DFT results

Ir1 Ni4 (I4/m) | DFT (r2SCAN) | bulk modulus 239 GPa
Ti3MoNi (R3m) | DFT (r2SCAN) | bulk modulus 156 GPa
Ag2 Cd1 Ge1 Te4 (I-4) | r²SCAN+rVV10 | bulk modulus 46 GPa
Hg2 Mg1 S3 (Imm2) | r²SCAN+rVV10 | bulk modulus 61 GPa
V6SiAs (Pm-3) | DFT (r2SCAN) | bulk modulus 207 GPa
In1 Li1 Sr3 (Cmcm) | r²SCAN+rVV10 | bulk modulus 20 GPa
Co2 Pt1 (Pnma) | DFT (r2SCAN) | bulk modulus 219 GPa
YZr4O9 (P1) | DFT (r2SCAN) | bulk modulus 191 GPa
Ge1 N1 V3 (Cmcm) | DFT (PBEsol) | bulk modulus 216 GPa
Ag1 S1 Sc3 (Cmcm) | DFT (r2SCAN) | bulk modulus 84 GPa
B3 Ca5 F1 O9 (Cm) | r²SCAN+rVV10 | bulk modulus 99 GPa
Ca1 Ga1 O12 P3 Ti1 (R3c) | r²SCAN+U | bulk modulus 143 GPa
Zn3Al2Te6 (R3) | DFT (r2SCAN) | bulk modulus 36 GPa
Se4 Si1 Zn2 (I-4) | r²SCAN+rVV10 | bulk modulus 50 GPa
Ge1 Te1 Tm2 (R-3m) | r²SCAN+rVV10 | bulk modulus 70 GPa
Lu1 O4 Y1 (Cm) | DFT (r2SCAN) | bulk modulus 165 GPa
Gd6 O12 W1 (R-3) | DFT (r2SCAN) | bulk modulus 150 GPa
γ-lithium iron dioxide (I4$_1$/amd) | DFT (r2SCAN) | bulk modulus 139 GPa [experimental value: LiFeO2 (disordered rock salt, Fm-3m): bulk modulus 152.8 GPa (300 K, synchrotron powder XRD)]
K2 P2 S6 (Immm) | r²SCAN+rVV10 | bulk modulus 17 GPa
Cu7Te4 (P-3m1) | r²SCAN+rVV10 | bulk modulus 57 GPa
Nb5 Ti1 (Cmmm) | DFT (r2SCAN) | bulk modulus 162 GPa
As2 Pr3 S1 (Immm) | DFT (r2SCAN) | bulk modulus 78 GPa
Al3 Ge3 Y1 (R-3) | DFT (r2SCAN) | bulk modulus 67 GPa
Mn4 N3 (I4/mmm) | DFT (r2SCAN) | bulk modulus 140 GPa
Sc6 Se5 (C2/m) | DFT (r2SCAN) | bulk modulus 78 GPa
Mo1 Ni6 Ti1 (Pmm2) | DFT (r2SCAN) | bulk modulus 233 GPa
brownmillerite Sr$_2$Fe$_2$O$_5$ (Ima2) | r²SCAN+U | bulk modulus 128 GPa
Y$_3$In$_2$Ga$_3$O$_{12}$ garnet | DFT (r2SCAN) | bulk modulus 162 GPa
Ge2 Li1 N3 (Cmc2$_1$) | DFT (r2SCAN) | bulk modulus 136 GPa
InAs2Te4 (R-3m) | r²SCAN+rVV10 | bulk modulus 38 GPa
ordered Ga$_{0.25}$Al$_{0.75}$Sb (P-43m) | r²SCAN+rVV10 | bulk modulus 57 GPa
C3 Ga2 Hf5 (R-3m) | DFT (r2SCAN) | bulk modulus 161 GPa